Calculated properties

DFT (PBEsol) predicts that tetragonal Al₅PSb₄ (I-4) has a lowest optical phonon frequency at Γ (imaginary shown as negative) of 80.05 cm^-1, a one-third of the trace of the high-frequency dielectric tensor of 11.41, an isotropic average of the lattice thermal conductivity tensor at 300 K of 23.74 W m-1 K-1, a lattice contribution to the thermal conductivity normal to the c axis at 300 K of 23.64 W m-1 K-1, a c-axis component of the lattice thermal conductivity tensor at 300 K of 23.95 W m-1 K-1 and a Tr(κ_L)/3 at 300 K with zero isotopic mass variance of 24.07 W m-1 K-1.
DD-PBE0 predicts that rhombohedral ScK₂RbCl₆ (R-3) (+1.5% uniaxial strain along [11-20]) has a computed E_gap of 8.18 eV.
HSE06 hybrid DFT predicts that monoclinic GeO₂ (P2₁/c) has a computed E_gap of 5.58 eV. When GeO2 (amorphous) is measured, the optical gap is 5.63 eV.
PET-OMat-S (machine-learned potential) predicts that Ta6IrPd (I4/mmm) has an enthalpy of formation of -0.24 eV atom⁻¹.
HSE06 hybrid DFT gives rhombohedral Be₅STe₄ (R3m) (-1% biaxial strain in the (10-10) plane) a volume per atom of 20.4 Å^3/atom.
MS-PBEl gives tetragonal BiBa₄Te₂I (I4/mmm) a volume per atom of 46.2 Å^3/atom.
DFT (PBEsol) predicts that rhombohedral NiMnF₆ (R-3) has a net spin moment of 0.62 μ_B/atom. As measured, it has a saturation moment per atom of 0.569 μB (LiSbF6 type, 4.2 K, magnetization vs 1/H).
TM predicts that Ba2MnZn2As2O2 (I4/mmm) (-1% biaxial strain in the (001) plane) has a net spin moment of 0.53 μ_B/atom.
r2SCANh predicts that trigonal Sn₂Pb₃MgSe₆ (P3m1) (remark: doubtful) has a computed E_gap of 0.50 eV.
HSE06 hybrid DFT predicts that MoGe2 (Fddd) has a volume per atom of 15.1 Å^3/atom. In experiments on MoGe2 (Pnma), the volume is 15.65 Å³/atom (diffraction).
HSE06 hybrid DFT gives Be2Si2P3Sb (C2) a computed E_gap of 1.37 eV.
DD-PBE0 predicts that orthorhombic TiBa₂OS₃ (Immm) (on the lattice of Ba2HfOS3) has a computed E_gap of 1.76 eV.